DFT results

crystal & space group & system & expt. & method & remark & result \\
\hline
CuAl2-type Cr2B & - & -2% (001) biaxial strain & unstrained Cr2B (tetragonal, I4/mcm): band gap 0 eV (metallic, no gap) & HSE06 & - & theoretical bandgap energy 0.00 eV \\
Sr6Pt2Au & P-31m & +1.2% (0001) biaxial strain & - & GGA-PBEsol & - & V/N 37.9 Å^3/atom \\
As10Te3 & R-3m & under 3 GPa pressure & - & r2SCAN+D3(BJ) & - & cell parameter a 3.833 angstrom; c 68.21 angstrom; density 6.497 g/cm^3; avg. NN distance r_NN 2.636 angstrom; shortest center-to-vertex distance in the Te coordination polyhedron 2.761 angstrom; maximum first-shell bond length around tellurium 2.913 angstrom \\
Ta9Ir & C2/m & under uniaxial strain of +2% in the [010] direction, other dimensions fixed & - & GGA-PBEsol & - & theoretical bandgap energy 0.00 eV \\
KAu3S2 & R-3m & - & - & vdW-DF-C09 & without LO-TO splitting & top zone-centre optical mode 232 1/cm \\
NiAu3InBi & P3m1 & - & - & PET-OMat-S (machine-learned potential) & without LO-TO splitting & top zone-centre optical mode 170 1/cm \\
SrB2PtO6 & R-3 & - & - & HSE06 & - & ΔE_f -2.15 eV per atom \\
Ti2CuAl2 & R3m & +1% strain applied along the [0001] axis & - & PET-OMAD-S (machine-learned potential) & - & elastic strain energy 0.842 meV per atom; uniaxial tensile stress (negative in compression) 1.595 GPa \\
cubic double perovskite Ba2YNbO6 & - & +2.4% (001) biaxial strain & unstrained Ba2YNbO6 (Fm-3m): highest zone-centre phonon 806 cm⁻¹ (powder, Raman) & GGA-PBEsol & without LO-TO splitting & top zone-centre optical mode 779 1/cm \\
α-Pt2Si & - & - & volume 15.49 Å³/atom (diffraction) & HSE06 & - & V/N 15.3 Å^3/atom \\
fcc Ar & - & biaxially strained by +1.6% in the (111) plane, cell otherwise fixed & unstrained Ar (solid, Fm-3m): band gap 13.85 eV (exciton series limit, solidified gas, electron energy loss) & DSH & doubtful: the differences between the cells may be largely numerical noise or rounding & theoretical bandgap energy 14.76 eV \\
NiAgAs & F-43m & - & - & WC & - & ΔE_f 0.07 eV per atom \\
WPtNi2Al4 & R3m & - & - & r²SCAN & - & density 9.434 g/cm^3; avg. NN distance r_NN 2.517 angstrom; cell parameter a 4.197 angstrom; c 20.92 angstrom; mean W-site bond distance (CN = 14) 2.790 angstrom \\
TiIrCuAl5 & P3m1 & +1% (0001) biaxial strain & - & GGA-PBEsol & - & density of states N(E) averaged over approximately E_F ± 0.2 eV 0.520 states/eV per atom; elastic strain energy 1.993 meV per atom; average in-plane normal stress (+ tensile, − compressive) 1.895 GPa \\
Co2In & P63/mmc & - & - & HSE06 & doubtful: the run may have ended in a false, metastable or unconverged electronic or spin state & ΔE_f 0.04 eV per atom \\
LaAgZn2 & Fm-3m & lattice fixed to that of ZrAgZn2 & - & rSCAN & - & density of states N(E) averaged over approximately E_F ± 0.2 eV 0.264 states/eV per atom; average band velocity magnitude at E_F 5.945 10⁵ m/s \\
Ir3PtNi2 & P3m1 & - & - & LDA & doubtful & MAE (positive for easy axis) 0.029 meV per atom; K_u 0.361 MJ/m³ \\
In2AsPO6 & R3m & - & - & HSE06 & - & density 4.613 g/cm^3; avg. NN distance r_NN 1.787 angstrom; cell parameter a 5.741 angstrom; c 16.33 angstrom; first-shell ⟨d⟩ at the In site 2.157 angstrom \\
A15 Cr3Ir & - & under 10 GPa pressure & - & LDA & - & density of states N(E) averaged over approximately E_F ± 0.2 eV 1.372 states/eV per atom \\
InAl7N2As6 & Pmm2 & - & - & GGA-PBEsol & - & ΔE_f -0.36 eV per atom \\
C2H6Zn & P21/c & at 8 GPa & - & PET-OMat-S+D3(BJ) (machine-learned potential) & without LO-TO splitting & top zone-centre optical mode 3133 1/cm \\
Ti3VAl2N2 & P3m1 & - & - & r²SCAN & - & V/N 12.7 Å^3/atom \\
Sc8SnPb3N2 & Amm2 & - & - & PET-OMat-S (machine-learned potential) & - & lowest zone-centre optic mode frequency (negative when imaginary) 67.55 1/cm \\
NbW2AgAl5 & C2 & - & - & r²SCAN & - & V/N 15.9 Å^3/atom \\